Q: What does SevenNet-0 (machine-learned potential) give for Al1 O4 P1 (space group P21, No. 4)?
A: The V/N is 16.3 Å^3/atom.
In experiments on Al1 O4 P1 (P3121), the volume is 12.89 Å³/atom (diffraction).

Q: What does PET-MAD-S 1.6 (machine-learned potential) give for Ge5Si (space group Imm2) (-3% uniaxial strain along [100]) (remark: without LO-TO splitting)?
A: The highest phonon wavenumber at q = 0 (without LO–TO splitting) is 395 cm⁻¹.